First-principles data

Compound & Symmetry & Case & Functional & Theoretical smallest direct gap [eV] & experiment \\
\hline
Ba2ZrHfO6 & P4/mmm & - & hybrid DFT (HSE06) & 5.110 & - \\
Mg$_2$CdSn$_2$S$_5$ & R3m & - & evGW0@r2SCAN & 1.228 & - \\
Ba$_2$BiTaO$_6$ & Pmm2 & -3% [010] uniaxial strain & vdW-DF-C09 & 2.287 & Ba2BiTaO6 (R-3): band gap 3.2 eV (film, 40 nm, optical absorption) \\
C$_3$H$_5$AuClN & P2$_1$/m & external pressure of 1 GPa & HSE06+D3(BJ) & 4.624 & - \\